First-principles data

At the HSE06@PBE level, K₂PtF₆ in P3̄m1, #164 shows a computed band gap of 4.75 eV.

According to HSE06@PBE, a freestanding sheet of BiSbTe₃ has a computed band gap of 1.18 eV.

At the HSE03 level, K₂SrH₂Br₂ in P4/mmm, #123 shows a computed band gap of 3.79 eV.

At the DFT-LDA level, TiZr2SiO8 in I-4 (on the lattice of HfZr2SiO8) shows a computed band gap of 2.94 eV.

Measurements on Sr2NiMoO6 (I4/m) find a band gap of 2.1 eV (nanostructure, optical absorption). According to PBE0, Sr2NiMoO6 in I4/m (remark: not the ground state) has a computed band gap of 3.80 eV.

According to RPBE, a freestanding sheet of GaS has a computed band gap of 2.05 eV.

At the HSE06@PBE level, ordered Sn₀.₅Ge₀.₅Sb₂Te₄ in P2/m, #10 (under uniaxial strain of -1.5% in the [100] direction) (remark: doubtful: the step to a band edge, which was taken from another method's bands, may not hold here) shows a computed band gap of 0.42 eV.

At the HSE06@PBE level, a freestanding sheet of GaSbSe₂Te shows a computed band gap of 0.44 eV.

At the optB88-vdW level, HfGeSi4N8 in R3m shows a computed band gap of 1.73 eV.

According to HSE06@PBE, Ga₂AlAs₃ in Imm2, #44 (uniaxial ε_[010] = +1.6%, ε_⊥ = 0) has a computed band gap of 1.22 eV.

At the GW (G₀W₀@PBE) level, rhombohedral LaOF in R-3m shows a computed band gap of 7.04 eV.

At the GGA-PBEsol level, ordered In₀.₅Ga₀.₅AlSe₃ in Pm, #6 (shear strain of +1.5% between the [001] and [010] directions) shows a computed band gap of 0.77 eV.

According to GGA-PBE, SnHfSiO₆ in P2, #3 (lattice fixed to that of SnGeSiO₆) has a computed band gap of 3.29 eV.

In experiments on CdS (F-43m), the band gap is 2.4 eV (sphalerite). According to HSE06@PBE, zinc-blende CdS has a computed band gap of 2.03 eV.

According to GGA-PBE, Ru₃Pt in P6̄m2, #187 (-1.5% (0001) biaxial strain, out-of-plane dimension fixed) has a computed band gap of 0.00 eV.

According to GGA-PBEsol, Mn5FeSn2 in Amm2 (+2% uniaxial strain along [010]) has a computed band gap of 0.00 eV.

According to r²SCAN, cubic K₂PtBr₆ in Fm3̄m, #225 (shear strain of +1.2% between the [110] and [001] directions) has a computed band gap of 1.31 eV.

According to DFT-LDA, ordered Mg₀.₅Zn₀.₅Li₃ in P4/mmm, #123 has a computed band gap of 0.00 eV.

At the GGA-PBEsol level, CsSnClI₂ in Pmmm, #47 (biaxial ε_∥ = +1%, (001) plane) shows a computed band gap of 1.51 eV.

Experiment gives unstrained TlTaS3 (Pnma) an optical gap of 0.78 eV (at an unstated temperature). At the GGA-PBEsol level, TlTaS3 in Pnma (+0.75% uniaxial strain along [100]) shows a computed band gap of 0.22 eV.

At the HSE level, MgAgP in Pnma, #62 (biaxial ε_∥ = +1.5%, (001) plane) (remark: doubtful: the step to a band edge, which was taken from another method's bands, may not hold here) shows a computed band gap of 0.00 eV.

At the LAK level, AlAgO3 in Pm-3m shows a computed band gap of 0.00 eV.

Experiment gives unstrained RbCl (NaCl type, Fm-3m) a band gap of 8.2 eV. According to GW (G₀W₀@PBEsol), RbCl in Pm-3m (-2.4% biaxial strain in the (110) plane) has a computed band gap of 7.74 eV.

According to GGA-PBEsol, Ca₃GeS in Imma, #74 (uniaxial ε_[010] = -4.5%, ε_⊥ = 0) has a computed band gap of 0.52 eV.